With SevenNet-0 (machine-learned potential), we obtain for Nb$_5$CN$_4$ (R$\bar{3}$m) an atomic volume of 11.1 Å^3/atom.

Calculations on SrNiBr$_6$ (R$\bar{3}$) with DFT-PBEsol yield an atomic volume of 27.7 Å^3/atom.

With DFT (r2SCAN), we obtain for RuPd3Ni2Si3 (Amm2) an atomic volume of 13.0 Å^3/atom.

With DFT (r2SCAN), we obtain for Zr$_2$CoGe$_2$ (C2/m) (at a pressure of 5 GPa) an atomic volume of 16.3 Å^3/atom.

Calculations on CsK3Cl8F4 (I4/mmm) with PET-MAD-S 1.6 (machine-learned potential) yield an atomic volume of 26.0 Å^3/atom.

With LAK, we obtain for SrPtSi$_3$ (I4mm) an atomic volume of 18.6 Å^3/atom.

Calculations on rutile TaO2 (P42/mnm) with PET-MAD-S 1.6 (machine-learned potential) yield an atomic volume of 11.7 Å^3/atom. As measured, TaO2 (I41/a) has a volume of 11.31 Å³/atom (diffraction).

Calculations on MgAuBi (P6$_3$/mmc) with DFT (r2SCAN) yield an atomic volume of 22.9 Å^3/atom.

With hybrid DFT (HSE06), we obtain for MnCo (Pnma) an atomic volume of 9.9 Å^3/atom.

With BLYP, we obtain for Y2Si2O7 (Fd-3m) (+1% uniaxial strain along [110]) an atomic volume of 10.7 Å^3/atom. Measurements on unstrained Y2Si2O7 (C2/m) find a volume of 12.91 Å³/atom (100 K, diffraction).

Calculations on FeCoPtNi (Pmmm) (under biaxial strain of -1% in the (001) plane) with PET-OMat-S (machine-learned potential) yield an atomic volume of 12.3 Å^3/atom.

Calculations on ZnBAsO$_5$ (P3$_1$21) with hybrid DFT (HSE06) yield an atomic volume of 10.3 Å^3/atom.

Calculations on Al2GaInAu4S8 (#38) with hybrid DFT (HSE06) yield an atomic volume of 21.7 Å^3/atom.

With DFT (r2SCAN), we obtain for MgGa$_2$SSe$_3$ (P1) an atomic volume of 24.7 Å^3/atom.

Calculations on SnO2 (Fd-3m) with DFT-PBEsol yield an atomic volume of 15.0 Å^3/atom. Measurements on SnO2 (P42/mnm) find a volume of 11.92 Å³/atom (diffraction).

With DFT-PBEsol, we obtain for KYIn$_2$Cl$_6$ (R3) (ordered, space group R3, 40% unlike pairs) an atomic volume of 31.5 Å^3/atom.